compound, space group, case, measured, method, remark, result
wurtzite BP, -, -, BP (F-43m): volume 11.77 Å³/atom (diffraction), PBE+D3, -, volume 11.6 Å^3/atom
tetragonal TiMo2Pt, P4_2/mmc, -, -, PET-MAD-S 1.6 (machine-learned potential), without LO-TO splitting, highest Γ-point phonon frequency 371 1/cm
rock-salt YS, Fm-3m, -, -, r2SCAN, -, total EPC strength λ 0.742; electron mean free path at room temperature 4.026 nm
B2 TiAl, Pm-3m, -, -, PBE, -, DOS within ~0.2 eV of EF 1.177 states/eV per atom; average Fermi velocity 2.734 10⁵ m/s
ZnTe, F-43m, at 0.5 GPa, ZnTe (F-43m) at ambient pressure: volume 28.08 Å³/atom (diffraction), Stillinger-Weber (force field), -, volume 28.1 Å^3/atom
normal spinel MgAl2O4, -, -1.5% biaxial strain in the (001) plane, -, PBE0@PBE, -, calculated minimum direct band gap 7.929 eV
cubic KLi2Sb, Fm-3m, -, -, WC, -, mh* (harmonic average over directions) 0.232 mₑ
rock-salt SrS, Fm-3m, -0.75% biaxial strain in the (001) plane, "unstrained SrS (rock salt, Fm-3m): band gap 4.3 eV (indirect)", HSE06@PBE, -, calculated bandgap 3.44 eV
hexagonal Lu, P6_3/mmc, -1% uniaxial strain along [0001], "unstrained Lu (P63/mmc): resistivity 76.6 μΩ cm (in the basal plane, 295 K, handbook value), resistivity 34.7 μΩ cm (along c, 295 K, handbook value), electron–phonon coupling constant 0.31", PBEsol, -, frequency of the lowest Γ-point optical mode (negative values denote imaginary frequencies) 74.90 1/cm; phonon-limited basal-plane resistivity at room temperature 51.60 micro-ohm cm; c-axis electron-phonon resistivity at room temperature 23.05 micro-ohm cm; total EPC strength λ 0.564; electron mean free path at room temperature 2.814 nm
rutile GeO2, P42/mnm, at 12 GPa, GeO2 (P42/mnm) at ambient pressure: volume 9.20 Å³/atom (diffraction), PET-OMAD-S (machine-learned potential), -, volume 9.0 Å^3/atom
orthorhombic Si2GeSn, Pmm2, +0.75% biaxial strain in the (001) plane, -, PBEsol, without LO-TO splitting, highest Γ-point phonon frequency 440 1/cm
tetragonal Ca2ZnAs2, I4/mmm, -, -, PBEsol+D3(BJ), -, frequency of the lowest Γ-point optical mode (negative values denote imaginary frequencies) 34.22 1/cm